DFT results

crystal  symmetry  case  theory  remark  result  measured
Zr2CrMnCo2  No. 63  (100) biaxial strain, ε = -1.5%  PBEsol  doubtful  longest Cr–X distance (X = first-shell neighbor) 2.424 angstrom; out-of-plane strain ε_⊥ for the (100) orientation 1.072 %  -
V4CoSe8  C2/m  -  HISS  -  maximum site-projected spin moment 1.867 μB  -
ScNbZr2Ti4As4  No. 38  -  PBEsol  -  heat of formation -0.99 eV atom⁻¹  -
Ni2Si (dinickel silicide)  No. 62  (100) biaxial strain, ε = -2.25%  HSE06  -  density of states within about 0.4 eV of the Fermi energy 0.235 states/eV per atom; E(ε) − E(0) 6.467 meV/atom; mean in-plane stress σ_∥ (positive = tensile) -2.552 GPa  -
Au5In  No. 155  -  r2SCAN  -  computed band-gap energy 0.00 eV  -
PdS2O5  No. 15  (010) biaxial strain, ε = +1.2%  HSE06  -  computed E_g^dir 2.447 eV  -
MgSnCl6  No. 149  -  HSE06  -  computed E_g^dir 3.235 eV; arithmetic mean of the Voigt and Reuss shear moduli 18.74 GPa; Young's modulus E in the Hill approximation 47.33 GPa; elastic stiffness constant C11 55.66 GPa; elastic stiffness constant C12 20.27 GPa; elastic stiffness constant C13 20.47 GPa  -
ErZrCo2  No. 225  -  HSE06  -  net spin moment 1.09 Bohr magnetons per atom  -
Ag4SeF2  I4/mmm  on the lattice of Ag4SF2  revPBE0  -  computed E_g^dir 4.011 eV  -
C28H30O2S2  No. 2  -  rVV10  without LO-TO splitting  highest phonon wavenumber at q = 0 (without LO–TO splitting) 3110 cm⁻¹  -
BaZn2As2  No. 164  (0001) biaxial strain, ε = +1%  r2SCAN-L  -  average volume per atom 24.5 Å^3/atom  unstrained BaZn2As2 (Pnma): volume = 23.19 Å³/atom (diffraction)
Cd3Hg2ZnTe6  No. 8  (001) biaxial strain, ε = -1.5%  HSE06  -  computed band-gap energy 0.98 eV  -